Simulation summary

- ZnBeTe2 (I-42d): HSEsol calculated band gap 2.7 eV
- CsO2 (Pnma): r2SCAN+U calculated band gap 0.6 eV
- MgS2O7 (magnesium disulfate) (P212121): r²SCAN calculated band gap 6.4 eV
- Ba2BrIO (Ima2): r2SCAN+rVV10 calculated band gap 3.3 eV
- Co8Fe4Ge3Si (Pm-3m): r²SCAN calculated band gap 0.0 eV
- Ga6Np (P4/nbm): r²SCAN calculated band gap 0.0 eV
- BrMgS2Sb (C2/m): HSE calculated band gap 2.6 eV
- CrSbO4 (I41md): r2SCAN+U calculated band gap 1.5 eV
- Ga3Ni9Ti4 (Pm-3m): GGA-PBE calculated band gap 0.0 eV
- CsCrBr3 (C2/c): r2SCAN+U calculated band gap 1.4 eV
- AgIn3Te5 (C222): r²SCAN calculated band gap 0.6 eV [expt.: Ag0.5In1.5Te2.5 (alloy): band gap 0.9 eV (298 K, indirect)]
- AuNaTe (Cmcm): HSE calculated band gap 2.3 eV
- BaFe2KO6 (P4/mmm): r²SCAN calculated band gap 0.0 eV
- InMg2NaTe4 (I-42m): DD-r2SCANH with spin-orbit coupling calculated band gap 3.0 eV
- Ba2BrF2I (Pmma): HSEsol calculated band gap 5.1 eV
- KFeS2 (potassium iron disulfide) (C2/c): HSE calculated band gap 2.5 eV [expt.: band gap 0.35 eV]
- Au2Be2U (Fmmm): GGA-PBE calculated band gap 0.0 eV
- Ag3F8 (P-1): HSE calculated band gap 2.1 eV
- Dy2GeI2 (P-3m1): r2SCAN+rVV10 (remark: 4f levels left out) calculated band gap 0.3 eV
- YV6Sn4 (R-3m), no spin: r²SCAN calculated band gap 0.0 eV
- RbKAu2Te2 (Amm2): HSE calculated band gap 2.5 eV
- Mg5Tl (R32): r²SCAN calculated band gap 0.0 eV
- As2F12N2S3 (P1): r2SCAN+D3 calculated band gap 2.7 eV
- Cl3PZn3 (Pm): GW (G0W0 from r2SCAN) calculated band gap 3.3 eV
- LaOBr (P4/nmm): HSE calculated band gap 5.2 eV [expt.: optical gap 5.35 eV (powder, diffuse reflectance edge)]
- LiO4ScZr (P2/c): r²SCAN calculated band gap 4.6 eV
- Li4MoO5 (I4): HSE calculated band gap 4.4 eV
- AlLa2NO3 (Cmcm): HSE calculated band gap 1.8 eV
- SrTe2 (I4/mcm): HSE calculated band gap 0.9 eV
- AgCrP2S6 (silver chromium thiophosphate) (P2/c): GGA-PBE calculated band gap 1.4 eV [expt.: optical gap 1.32 eV (300 K, absorption onset from transmission and reflection)]
- N4SiSr2Ti (I-4): HSE calculated band gap 3.9 eV
- PI3 (phosphorus(III) iodide) (R3m): HSE06+D3 calculated band gap 2.2 eV